Computed values

crystal & space group & system & functional & theoretical band gap [eV] & lab value \\
\hline
AlB$_3$N$_4$ & P-6m2, No. 187 & at a pressure of 1.5 GPa & GFN1-xTB (tight binding) & 0.0 & - \\
Ge3S5Se & P3m1 & - & r2SCAN+D3(BJ)-ATM+SOC & 0.0 & - \\
TaP (tantalum phosphide) & I4$_1$md, No. 109 & uniaxial [100] strain of -2.4% & WC & 0.0 & unstrained TaP (I41md): band gap 0 eV (metallic, no gap) \\
SnPtS$_2$Se$_2$ & P3m1, No. 156 & shear strain of +1.12% between the [11-20] and [0001] directions & PBE0@PBE & 1.2 & - \\
InGaAlAs$_3$ & P3m1, No. 156 & shear strain of +5.4% between the [0001] and [11-20] directions & HSE06@PBE & 0.8 & - \\
AuSbPI & Pmc2$_1$, No. 26 & at a pressure of 4 GPa & PBE+D3(BJ) & 0.0 & - \\
SnSiNSb & P3m1, No. 156 & at a pressure of 2 GPa & rev-vdW-DF2 & 0.0 & - \\
MgZnO$_2$ & I-42d, No. 122 & - & DFT-PBE & 2.0 & Mg0.5Zn0.5O (alloy): band gap 4.5 eV (film, metastable solid solution) \\
titanium dioxide(B) & C2/m, No. 12 & (001)-plane biaxial strain: +3%, cell clamped out of plane & DFT-PBE & 2.7 & TiO2 (TiO2 (B), C2/m): band gap 3.0 eV (n-type) \\
GaAlInP$_3$ & Cm, No. 8 & - & DFT-r2SCAN & 1.7 & - \\
MgZn$_2$O$_3$ & P3m1, No. 156 & - & DFT-PBE & 1.4 & MgZn2O3 (alloy, P63mc): band gap 3.99 eV (film, optical transmission) \\
Zn$_2$PbGeO$_6$ & R3, No. 146 & - & mBJ & 1.4 & - \\